Calculated properties

VNbO4 (110) surface (I41md), d_slab = 7.0 Å; DFT (r2SCAN); conduction band minimum below the vacuum level 4.91 eV
In3PSb2 (P3m1), Cd at the In position (CdIn) (next to 1 P and 3 Sb), 1/12 substitution; DFT (PBE); unit cell dimension a 4.498 Å; c-axis length 11.23 Å; mean dopant-site bond length (CN = 4) 2.746 Å; change in average atomic volume -0.706 %
chalcopyrite CuInTe2 (110) surface, d_slab = 8.7 Å; hybrid DFT (HSE06); calculated energy gap 1.55 eV [experimental value: bulk CuInTe2 (chalcopyrite, I-42d): band gap = 0.95 eV (298 K)]
YSc2GaN4 (R3m); PBEsol0; calculated largest gap near E_F 2.174 eV; calculated energy separation between the highest filled and lowest empty states 2.174 eV
In3GaN4 (Cm), (010) surface, 5.2 Å film; optB88-vdW; conduction band minimum below the vacuum level 4.84 eV
MnBi2Te4 (R-3m), Br at the Te position (BrTe) (next to 3 Mn), 1/16 substitution; DFT (LDA) (remark: doubtful: the moment doesn't fit the electron count, so bands are partly filled on this k-mesh); net spin magnetization integrated over the cell 19.53 μ_B; largest local spin magnetic moment μ_spin 4.084 μ_B
TaNbC2 (P-3m1), neutral N interstitial (N_{i}), supercell size: 32 atoms; PW91; density of states within about 0.4 eV of the Fermi energy 0.262 states/eV per atom
Ti4Pt4Sn3Pb (P-43m); MACE-MPA-0 (machine-learned potential); heat of formation -0.76 eV per atom
MgZnBr4 (P2/m), nanosheet, 2 ML; PBE+D3; hole effective mass m_h* harmonically averaged over directions 0.920 m0
Li3Al2 (R-3m), Cd substituting for Al, under +1% of biaxial strain in the (0001) plane ({111} on the underlying cubic axes), 1 in 14; r²SCAN+rVV10 (remark: doubtful: it includes the strain energy of another functional's geometry); energy of substitution -0.09 eV
Cu2InGaO4 (P-3m1); DFT (PBEsol); lowest zone-center optical phonon frequency (negative if imaginary) 39.91 cm^-1
CuTe2Cl (P21/c); PBE+D3(BJ); unit cell dimension a 8.201 Å; cell parameter along the b axis 4.796 Å; c-axis length 11.98 Å; density 5.657 g/cm³; nearest-neighbor distance averaged over all atoms 2.440 Å; conventional-cell β 118.1 deg [experimental value: a = 8.207, b = 4.935, c = 15.279 Å (X-ray diffraction, on the paper's own axes)]